Computed values

## tetragonal BrI4Nb (I4, No. 79)
hybrid DFT (HSE06) results
calculated band-gap energy: 1.60 eV

## cubic CsF6InNi (F-43m, No. 216)
r2SCAN+U results
volume: 16.0 Å³ per atom

## orthorhombic CoLi2Se2 (Pmma, No. 51)
DFT (r2SCAN) results
volume: 20.2 Å³ per atom

## monoclinic Br3IZr2 (Pm, No. 6)
r2SCAN+rVV10 results
volume: 26.5 Å³ per atom

## cubic OPb (P2_13, No. 198)
r2SCAN+rVV10 results
bulk modulus B0: 38 GPa
lab value: OPb (massicot, Pbcm): bulk modulus 23 GPa (compression)

## monoclinic O2PbSr (Cc, No. 9)
hybrid DFT (HSE06) results
calculated smallest valence-to-conduction band separation at the same k-point: 2.39 eV

## MoTcF7 (C2)
r2SCAN+U results
volume: 13.5 Å³ per atom

## hexagonal Mn3Mo2Si (P6_3/mmc, No. 194)
DFT (r2SCAN) results
magnetization M: 0.00 μB per atom

## monoclinic La2MgO6V (P2_1/c, No. 14)
r2SCANh results
r2SCANh band gap: 1.90 eV
offset of the lowest direct bandgap above the fundamental bandgap with the r2SCANh hybrid functional: 0.00 eV

## monoclinic Bi6La6Pd7 (Cm, No. 8)
DFT (r2SCAN) results
volume: 26.6 Å³ per atom

## HB3O5 (P21)
DFT (r2SCAN) results
ρ: 2.93 g/cm³
formation energy with respect to competing phases: 37 meV per atom
E_coh: 6.17 eV/atom

## Sr2TeS (R-3m)
DD-r2SCANH with spin-orbit coupling results
calculated band-gap energy: 2.72 eV

## cubic Al8Fe5 (I-43m, No. 217)
DFT (r2SCAN) results
ΔEf: -0.21 eV/atom

## triclinic BrI4Ta (P-1, No. 2)
r2SCAN+rVV10 results
magnetization M: 0.00 μB per atom

## FeZrTe (F-43m)
r2SCAN+rVV10 results
volume: 18.3 Å³ per atom

## triclinic AgF2O2Tl (P-1, No. 2)
DFT (r2SCAN) results
volume: 14.1 Å³ per atom

## orthorhombic CsH3Na2 (Immm, No. 71)
DFT (r2SCAN) results
shear elastic modulus: 10.8 GPa
E: 27 GPa

## CrVTeBr3 (Pm)
r2SCAN+U+rVV10 results
site magnetic moment (max.): 3.38 Bohr magnetons
μ_0M_s: 0.46 T
absolute value of the spin polarization at EF: 100 %
E(lowest non-FM order) − E(FM): 13 meV per magnetic atom

## monoclinic Cl6O2S2 (P2/c, No. 13)
r2SCAN+D3 results
volume: 25.6 Å³ per atom

## trigonal V2CH (P-3m1, No. 164)
DFT (r2SCAN) results
bulk modulus B0: 243 GPa

## cubic Cs2F6GeMg (Fm-3m, No. 225)
r2SCAN+rVV10 results
ΔEf: -3.02 eV/atom

## Li2NiO2 (Immm)
DFT (r2SCAN) results
magnetization M: 0.00 μB per atom

## monoclinic CrO4Re (C2/m, No. 12)
r2SCAN+rVV10 results
site magnetic moment (max.): 2.25 Bohr magnetons
μ_0M_s: 0.00 T
absolute value of the spin polarization at EF: 0.0 %
E(lowest non-FM order) − E(FM): -53 meV per magnetic atom
lab value: ordered moment 1.91 μB (for Cr, 2 K, neutron powder diffraction)

## tetragonal Al8CeMn4 (I4/mmm, No. 139)
DFT (r2SCAN) results
ρ: 4.65 g/cm³
formation energy with respect to competing phases: -1 meV per atom
E_coh: 3.86 eV/atom
density of states at the Fermi energy: 0.47 per eV per atom